{"compound": "SrPdTeO6", "space_group": "P312", "method": "DFT-r2SCAN", "shear modulus [GPa]": 48, "Young's modulus [GPa]": 126}
{"compound": "rhombohedral Bi2Se3", "method": "r²SCAN+D4", "density [g/cm³]": 7.41, "energy above competing phases [meV/atom]": -73, "experiment": "density = 7.702 g/cm³ (293 K)"}
{"compound": "Nb3Pd", "space_group": "Pm-3n", "system": "(111) surface", "method": "DFT-r2SCAN", "surface energy [J/m²]": 2.39}
{"compound": "Ag2Cu2TiS4", "space_group": "I-42m", "system": "carriers: both", "method": "PBEsol, with HSE06's band energies", "momentum relaxation time of holes [fs]": 10, "size of the Seebeck coefficient with 10¹⁸ holes per cm³, by that model [μV/K]": 530, "holes' density-of-states mass on HSE06's bands [mₑ]": 1.41, "ambipolar mobility [cm²/(V s)]": 29.7}
{"compound": "ScPtAl", "space_group": "P63/mmc", "method": "Meep, on r²SCAN", "wire-grid extinction ratio at 365 nm [dB]": 24.3, "wire-grid transmittance at 365 nm [%]": 65}
{"compound": "Dy3AlS6", "space_group": "Cmc21", "system": "wavelength: 355, thickness: 2000, diameter: 80, bias: 5, gap: HSE06, bands: semilocal", "method": "a photodiode's simulation (drift-diffusion, with HSE06's gap and AMSET on r²SCAN's bands)", "photodiode bandwidth [GHz]": 1.73, "quantum efficiency at 355 nm [%]": 100, "bandwidth-efficiency product [GHz]": 1.72, "saturation current density [A/cm²]": 224.6}
{"compound": "MnCr2O8", "space_group": "P-1", "method": "r²SCAN+U", "density [g/cm³]": 3.19, "energy above competing phases [meV/atom]": 52}
{"compound": "Mg3Hg2Se5", "space_group": "C2", "system": "(22-3) surface", "method": "DFT-r2SCAN", "surface energy [J/m²]": 0.39}
{"compound": "LaZnSn", "space_group": "P63/mmc", "method": "DFT-r2SCAN", "formation energy [eV per atom]": -0.77}
{"compound": "chalcopyrite CuGaS2", "system": "temperature: 300", "method": "DFT-r2SCAN", "lattice thermal conductivity in its best direction at 300 K by the Boltzmann equation in r2SCAN [W/(m K)]": 12.00, "mean lattice thermal conductivity with one isotope of each element at 300 K by the Boltzmann equation in r2SCAN [W/(m K)]": 11.11, "share of the heat-carrying phonons' scattering that is by four-phonon collisions at 300 K by the Boltzmann equation in r2SCAN [%]": 13.7, "free path beyond which half of the heat is carried at 300 K by the Boltzmann equation in r2SCAN [nm]": 216.6, "lattice thermal conductivity along a at 300 K by the Boltzmann equation in r2SCAN [W/(m K)]": 10.56, "lattice thermal conductivity along b at 300 K by the Boltzmann equation in r2SCAN [W/(m K)]": 10.56, "experiment": "thermal conductivity = 9.3 W/(m K) (295 K)"}
{"compound": "NbRhSb", "space_group": "F-43m", "system": "(110) surface", "method": "DFT-r2SCAN", "work function [eV]": 4.57}
{"compound": "Cr4O(PO4)2", "space_group": "P21/c", "method": "r²SCAN+U", "free path beyond which half of the heat is carried at 300 K by the Boltzmann equation in r2SCAN+U [nm]": 22.4, "share of the heat-carrying phonons' scattering that is by four-phonon collisions at 300 K by the Boltzmann equation in r2SCAN+U [%]": 10.2}